C20H18N2O2S2 (P-1): calculated and measured properties

### Volume
| source | value | notes |
|---|---|---|
| r²SCAN+rVV10 | 9.27 Å³/atom | calculated |
| lab | 9.63 Å³/atom | 100 K, diffraction |